Computed values

* strontium nitride hydride (R-3m), ε_[11-20] = +2.4%, uniaxial: HSE06+D3(BJ) calculated bandgap energy 2.74 eV
* Ti2Li (I4/mmm): r²SCAN calculated bandgap energy 0.00 eV
* AgCuSn2 (P-3m1): GGA-PBEsol ΔE_f -0.04 eV per atom
* alpha-calcium: GGA-PBE N(E) within ~0.4 eV of E_F 1.188 states/eV per atom
* titanium orthosilicate (F-43m): LAK Θ_D (elastic) 517.9 K
* LiH (Fm-3m): DFT-LDA mean atomic volume 7.5 Å^3/atom; vs measured: volume = 8.16 Å³/atom (diffraction)
* rock-salt calcium oxide, +3% axial strain along [001] at fixed cross-section: HSE06@PBE calculated lowest direct bandgap 6.004 eV; vs measured: unstrained CaO (NaCl structure, Fm-3m): smallest direct gap = 6.88 eV (2 K, at X)
* Rb4I3Cl (Pm-3m): PET-OMAD-S (machine-learned potential) ΔH_mix relative to RbCl (Fm-3m) and RbI (Fm-3m) 28.82 meV atom⁻¹
* TaVN2 (P-6m2): r²SCAN ΔE_f -1.28 eV per atom
* K2S (Fm-3m), at 4 GPa: PET-OMat-S (machine-learned potential) mean atomic volume 29.7 Å^3/atom; vs measured: K2S (Fm-3m) at ambient pressure: volume = 33.65 Å³/atom (diffraction)
* Ta2WN3 (P-6), lattice fixed to that of Ta2NbN3: GGA-PBEsol N(E) within ~0.2 eV of E_F 0.377 states/eV per atom, intraband plasma frequency ω_p (isotropic average) 4.370 eV, basal-plane Drude plasma energy ħω_p 4.553 eV, bare c-axis plasma frequency ω_p,c 3.978 eV, mean ρ_0 × λ over crystal directions 12.77 10⁻¹⁶ Ω m², (ρλ)_ab 11.52 10⁻¹⁶ Ω m²
* cubic antiperovskite Ca3NSb, ε_[001] = +2.4%, uniaxial: GGA-PBE ΔE vs. the undeformed cell 4.388 meV atom⁻¹, uniaxial stress (tension positive) 2.496 GPa
* NbP (P-6m2): DFT-LDA N(E) within ~0.2 eV of E_F 0.265 states/eV per atom, average Fermi velocity 3.217 10⁵ m/s
* fluorite-type titanium hydride, (001) biaxial strain, ε = -1.5%: r²SCAN N(E) within ~0.2 eV of E_F 0.439 states/eV per atom, average Fermi velocity 2.236 10⁵ m/s, intraband plasma frequency ω_p (isotropic average) 3.069 eV, basal-plane Drude plasma energy ħω_p 3.096 eV, bare c-axis plasma frequency ω_p,c 3.013 eV, mean ρ_0 × λ over crystal directions 13.86 10⁻¹⁶ Ω m²
* WMoGe2Si2 (P4/mmm): MACE-MPA-0 (machine-learned potential) (remark: without LO-TO splitting) ω_max(Γ) 378 1/cm
* Hf2CO (P-3m1): GGA-PBEsol (remark: without LO-TO splitting) ω_max(Γ) 642 1/cm